First-principles data

According to r²SCAN+U, at 300 K with vibrations, Gd2Cu(SO4)2(TeO3)2 (P-1) has a V(300 K) from r2SCAN+U including phonons of 13.86 Å3/atom. Measurements on it find a volume of 13.49 Å³/atom (100 K, diffraction).